At the SCAN level, orthorhombic FeTaO₄ in Cmcm shows a total magnetic moment per atom of 0.83 μB/atom.
According to PBE, TaWSi4 in Cmmm has a calculated band-gap energy of 0.00 eV.
According to LDA, a two-dimensional crystal of monoclinic ordered W₀.₅Mo₀.₅O₂ in Cm (1 ML) has an electron affinity (EA) of 5.77 eV.
According to PBE, a neutral vacant N site (site 2 of 2) in beta-Nb₂N (supercell of 27 atoms, under niobium-rich conditions) (remark: doubtful: it includes the strain energy of another functional's geometry) has a formation energy of 0.87 eV.
According to HSE06@PBE, the (100) surface of MgZn2S2Se in I-4m2 (8.0 Å film) has a calculated band-gap energy of 3.31 eV.
According to r2SCAN, NiAs-type NiTe in P6₃/mmc has a DOS near EF (about ±0.4 eV) of 0.585 states/eV per atom.
According to LDA, D023 HfAl₃(100) surface in I4/mmm (slab thickness = 7.9 Å) has a DOS near EF (about ±0.2 eV) of 0.511 states/eV per atom.
At the vdW-DF-cx level, a (001) slab of cassiterite (SnO₂) (slab thickness = 4.8 Å) (remark: doubtful: it includes the strain energy of another functional's geometry) shows a surface energy γ of 2.21 J/m^2.
According to r2SCAN, a (111) slab of strontiofluorite (SrF₂) (slab thickness = 10.2 Å) has a surface energy γ of 0.44 J/m^2. Experiment gives it a surface energy of 0.356 J/m² (single crystal, (111) face, cleavage).
According to LDA, a substitutional Mo impurity at the W site in hexagonal WC (dopant: Mo, 12.5%) has a DOS near EF (about ±0.4 eV) of 0.165 states/eV per atom.
According to r2SCAN+rVV10, orthorhombic ordered NiGe₀.₅Si₀.₅(010) surface in Pmc2₁ (slab thickness = 5.6 Å) (remark: doubtful: it includes the strain energy of another functional's geometry) has a surface energy γ of 2.38 J/m^2.
According to Stillinger-Weber (force field), monoclinic ZnCd₄HgS₆ in Pm has a Voigt–Reuss–Hill shear modulus of 34.74 GPa, a VRH Young's modulus of 88.23 GPa, a maximum zone-centre vibrational frequency of the computational cell of 419.3 cm⁻¹, a ΔE_mix vs. Pm Cd₅HgS₆ and Pm Zn₅HgS₆ of 9.712 meV/atom, a Poisson's ratio (Hill) of 0.270 and a polycrystalline longitudinal elastic wave velocity vl of 4.586 km s⁻¹.
According to LDA, the (010) surface of CoNiGe2 in Pmn21 (10.7 Å film) has a DOS near EF (about ±0.2 eV) of 0.844 states/eV per atom.
At the PBEsol level, a substitutional Zr impurity at the Hf site (next to 1 C and 5 N) in monoclinic Hf₄CN₃ in C2/m (dopant: Zr, 12.5%) shows a DOS near EF (about ±0.4 eV) of 0.266 states/eV per atom.
At the PBE+D3(BJ) level, a two-dimensional crystal of monoclinic HfZrTiSe₆ in Cm (2 layers thick) shows an energy of cleavage of 0.49 J/m^2.
At the BLYP level, rhombohedral KBiS₂ in R-3m shows a calculated max. energy gap near EF of 1.495 eV and a calculated electronic gap between occupied and empty levels of 1.495 eV. Measurements on it find an optical gap of 1.55 eV (at room temperature, by diffuse reflectance, on a powder).
At the LDA level, Bi3SbTe6 in Pm (remark: doubtful: it includes the strain energy of another functional's geometry) shows a ΔE_mix vs. R-3m Bi₂Te₃ and R-3m Sb₂Te₃ of 1.427 meV/atom.
According to PBE+D3(BJ), a two-dimensional crystal of monoclinic MoReS₄ in C2/m (2 layers thick) has a mean nearest-neighbour distance of 2.387 angstrom, a vertical distance between the top and bottom atoms of 9.320 angstrom and an average layer spacing d_avg of 6.033 angstrom.
At the PBE level, NbC in P63/mmc shows a formation enthalpy of -0.51 eV atom⁻¹. When NbC (cubic face-centered, Fm-3m) is measured, the formation enthalpy is -33.7 kcal/mol.
At the LDA level, orthorhombic ZnAl₂(001) surface in Immm (slab thickness = 8.5 Å) (remark: doubtful: it includes the strain energy of another functional's geometry) shows a surface energy γ of 1.05 J/m^2.
At the PBEsol level, monoclinic Ga₂AlP₂As(010) surface in Cm (slab thickness = 5.9 Å) shows an electron affinity (EA) of 5.09 eV.
At the PBE level, CsCl-type MgAu(110) surface (slab thickness = 9.3 Å) shows a mean nearest-neighbour distance of 2.819 angstrom, a film thickness t from the outermost nuclear positions of 6.967 angstrom and a shortest interatomic distance of 2.791 angstrom.
At the mBJ level, a substitutional P impurity at the S site (site 3 of 7) in trigonal ordered MgS₀.₈₇₅Se₀.₁₂₅ in P3m1 (dopant: P, 4.76%) shows a calculated max. energy gap near EF of 3.611 eV and a calculated electronic gap between occupied and empty levels of 0.000 eV.
At the PBE level, a neutral vacant Sn site (next to 1 Ge, 2 Si and 1 Sn) in monoclinic ordered Sn₀.₂₅Ge₀.₁₂₅Si₀.₆₂₅ in Cm (32-atom host supercell, chemical potentials taken from the elemental phases) shows a formation energy of 1.95 eV.